Computed values

MgSe (magnesium selenide) [P4_2/mnm], -0.8% biaxial strain in the (100) plane | CHGNet 0.3.0 (machine-learned potential) | V/N 27.8 A^3/atom
body-centered cubic vanadium metal, +1.5% uniaxial strain along [111] | MEAM (force field) | V/N 14.0 A^3/atom; vs expt.: unstrained V (Im-3m): volume 13.86 Å³/atom (diffraction)